Computed values

ThSb, (001) film, about 13 Å thick, with As for the outermost Sb by rev-vdW-DF2 => DOS near E_F (about ±0.2 eV) 0.821 states/eV per atom
W3Ge2Si4 (space group Fmm2), neutral Ge-on-Si antisite (next to 5 Si and 5 W), 27-atom cell, from the pure elements by DFT (PBEsol) => formation enthalpy 0.67 eV
Hf5CN4 (space group I4/m) by DFT (PBE) => cell volume per atom 11.8 Å3/atom
TaN (space group P6_3/mmc) by PET-OMAD-S (machine-learned potential) => ΔH_f -1.12 eV atom⁻¹; vs lab value: TaN (phase not stated): formation enthalpy = -252.3 kJ/mol, or -1.307 eV/atom (298 K)
IrGa3 (space group P42/mnm), (100) surface, 16.2 Å film by RPBE (remark: doubtful: it includes the strain energy of another functional's geometry) => specific surface energy 1.19 J/m²
ordered Hf0.5Ti0.5O2 (space group P2_1), (001) face, 15.1 Å thin film by SevenNet-0 (machine-learned potential) => specific surface energy 2.23 J/m²
Pd2GeSi (space group Pmn21), (100) surface, 7.0 Å film by DFT (PBE) => DOS near E_F (about ±0.2 eV) 0.374 states/eV per atom
In2GeSiO7 (space group Cm) by DFT (PBE) => a 6.721 Å, b-axis lattice constant 8.863 Å, length of lattice vector c 4.889 Å
Y3Sc4N7 (space group C2/m), point defect Ca_Sc (site 2 of 2), x_Ca = 12.5% by optB88-vdW => calculated maximum bandgap in the neighbourhood of the Fermi energy 0.277 eV, calculated HOMO-LUMO gap 0.000 eV
ordered Mg0.25Zn0.75S (space group Pmn2_1) by GLLB-SC => calculated smallest direct gap 4.211 eV; vs lab value: Mg0.25Zn0.75S (alloy, P63mc): band gap = 3.95 eV (film, 300 K, optical transmission)
HfSSe (space group P2_1/m) by PET-OMat-S+D3(BJ) (machine-learned potential) => cell volume per atom 23.1 Å3/atom
NiTiHf2Si8 (space group Pm), point defect Hf_i⁰, 24-atom supercell, elemental reference states by DFT (PBEsol) => formation enthalpy 2.35 eV
Ga4PtRhLi2 (space group R-3m), (10-10) face, 5.0 Å thin film by DFT (PBE) => DOS near E_F (about ±0.2 eV) 0.432 states/eV per atom
3C-SiC (space group F-43m), (110) surface, 9.2 Å film, hydrogen-capped by DFT (r2SCAN) => calculated smallest direct gap 2.402 eV; vs lab value: bulk SiC (3C, F-43m): smallest direct gap = 6.0 eV (298 K)
Ni2CoSi6 (space group Immm), point defect Sb_Si (next to 2 Co and 2 Ni), sublattice concentration 1/24 by r²SCAN+SOC => DOS near E_F (about ±0.4 eV) 0.167 states/eV per atom
Pt (space group Fm-3m), Au substituting for Pt, 1 in 27 by DFT (PBE) => DOS near E_F (about ±0.4 eV) 1.460 states/eV per atom
NbTiSi2 (space group Immm) by DFT (PBEsol) => DOS near E_F (about ±0.2 eV) 0.485 states/eV per atom, average band velocity magnitude at E_F 5.442 10⁵ m/s
Mg2Sb2SeS5, nanosheet by DFT (PBE) (remark: doubtful: the cell and its end members may not have kept one structure) => mixing energy relative to isostructural MgSbSe3 and MgSbS3 sheets 0.081 meV/atom
orthorhombic MgSiN2 (space group Pna21) by AM05 (remark: doubtful: it includes the strain energy of another functional's geometry) => ΔH_f -1.31 eV atom⁻¹
InGaAlAs3 (space group Imm2), (100) surface, 8.2 Å film by HSE06@PBE => calculated bandgap energy 1.59 eV
NaAgO2 (space group C2/m), (100) surface, 5.6 Å film by PBEsol+D3(BJ) (remark: doubtful: it includes the strain energy of another functional's geometry) => specific surface energy 0.66 J/m²
PbTl, (11-20) slab, ~10 Å slab cut parallel to {110} of the cubic parent structure, with In occupying the outermost Pb sites by DFT-LDA => calculated bandgap energy 0.00 eV
NbTaO5 (space group P2_1/m), (010) face, 9.6 Å thin film by DFT (PBEsol) => average nearest-neighbour interatomic distance 1.884 Å, slab thickness d between the centres of the outermost atoms 8.599 Å, minimum distance between any two atoms 1.788 Å
tetragonal YOCl (space group P4/nmm), (100) face, 5.9 Å thin film by DFT (PBE) => average nearest-neighbour interatomic distance 2.349 Å, slab thickness d between the centres of the outermost atoms 5.760 Å, minimum distance between any two atoms 2.176 Å
BiCa2 (space group I4/mmm) by DFT (PBE) (remark: doubtful: the gap is so narrow that the bands may be crossed or inverted) => calculated smallest direct gap 0.201 eV
Pd3Ir (space group Pm-3m) by DFT (PBEsol) => DOS near E_F (about ±0.4 eV) 1.428 states/eV per atom, G_Hill 97.57 GPa, Young's modulus (Voigt–Reuss–Hill average) 259.0 GPa, max. Γ phonon freq. (computed cell) 231.7 cm⁻¹, direction-averaged ω_p 7.809 eV, direction-averaged ρλ 4.429 10⁻¹⁶ Ω m²
Rh2Ru5 (space group C2/m) by DFT (r2SCAN) => cell volume per atom 13.6 Å3/atom
MoSi5C6 (space group Cm), point defect B_C (site 6 of 6), sublattice concentration 1/18 by DFT (r2SCAN) => substitution energy E_sub 0.40 eV
Cd3SSe2 (space group R3) by PBE+D3 (remark: doubtful: it includes the strain energy of another functional's geometry) => ΔH_f -0.66 eV atom⁻¹
BiSnSbTe4, point defect Bi_Sb⁰ in a sheet, 28-atom supercell, elemental reference states by MACE-MPA-0 (machine-learned potential) => formation enthalpy -0.30 eV
ordered MoS1.5Se0.5 (space group P2_1/m), nanosheet, 2-layer by DFT-LDA => CBM depth below vacuum 4.24 eV
CdZn2Mg3O6 (space group P31m), (10-10) face, 5.0 Å thin film by DFT (PBEsol) => specific surface energy 1.22 J/m²